When monoclinic Ba3HfTi2O9 in Cm is calculated with DFT-r2SCAN, the volume is 13 A^3/atom.

We ran HSE06+D3 on monoclinic BiHg4S2Cl5 in P2_1 and found that its volume is 28 A^3/atom.

We ran r2SCAN+rVV10 on MgInAlO4 in C2/m and found that its volume is 11 A^3/atom.

We ran DFT-r2SCAN on thiospinel CuPt2S4 and found that its volume is 18 A^3/atom.

When tetragonal La2SbO2 in I4/mmm is calculated with r2SCAN+rVV10, the volume is 23 A^3/atom.

We ran DFT-r2SCAN on orthorhombic TbNiGe2 in Cmcm and found that its volume is 18 A^3/atom. In the lab, it shows a volume of 17.06 Å³/atom (diffraction).

We ran DFT (LDA) on cubic Co2FeGe in Fm-3m and found that its volume is 11 A^3/atom.

We ran r2SCAN+rVV10 on orthorhombic K2PdP2 in Cmcm and found that its volume is 26 A^3/atom. Experimentally, it has a volume of 26.05 Å³/atom (diffraction).

We ran BEEF-vdW on rhombohedral Gd3O4I in R-3m and found that its volume is 19 A^3/atom.

We ran DFT-PBE on orthorhombic BaSrAgSi in Pmmn and found that its volume is 33 A^3/atom.

We ran DFT-r2SCAN on rhombohedral Ba3Gd4O9 in R3 and found that its volume is 18 A^3/atom.

We ran DFT-r2SCAN on tetragonal CaY4Pd2Bi in I4/mcm and found that its volume is 26 A^3/atom.

We ran DFT-r2SCAN on Mg2GeS4 in Fd-3m and found that its volume is 20 A^3/atom.

When orthorhombic TaVO5 in Pnma is calculated with r2SCAN+rVV10, the volume is 16 A^3/atom. As measured, TaVO5 (Pnma) has a volume of 16.19 Å³/atom (diffraction).

We ran DFT-r2SCAN on cubic Co2HfGe in Fm-3m and found that its volume is 13 A^3/atom.

When PrGaO3 in R-3c is calculated with DFT-r2SCAN, the volume is 12 A^3/atom.